First-principles data

* Mn3Rh intermetallic (P-4m2, No. 115): PBEsol cell parameter a 3.599 Å, c 3.645 Å, ρ 9.418 g/cm³, avg. NN distance rNN 2.531 Å, distance from manganese to the closest atom in its first coordination shell 2.531 Å, maximum distance from Mn to its first-shell neighbors 2.592 Å
* PbGeSeO6 (P312), -0.75% uniaxial strain along [0001]: HSE06 cell parameter a 4.917 Å, c 5.476 Å, ρ 6.586 g/cm³, avg. NN distance rNN 1.891 Å, distance from lead to the closest atom in its first coordination shell 2.546 Å, maximum distance from Pb to its first-shell neighbors 2.546 Å
* triiron boride (Pnma, No. 62): PBEsol cell parameter a 5.245 Å, b 6.522 Å, c 4.320 Å, ρ 8.016 g/cm³, avg. NN distance rNN 2.044 Å, distance from boron to the closest atom in its first coordination shell 2.031 Å; vs experiment: a = 5.43, b = 6.66, c = 4.45 Å (polycrystal, X-ray and electron diffraction, on the paper's own axes); Fe3B (phase not stated): density = 7.383 g/cm³ (X-ray)
* hafnium molybdenum oxide HfMoO5 (Amm2, No. 38), at p = 2 GPa: r2SCAN cell parameter a 3.814 Å, b 3.827 Å, c 13.28 Å, ρ 6.074 g/cm³, avg. NN distance rNN 1.894 Å, average distance from the Hf site to its 6 nearest neighbors 2.078 Å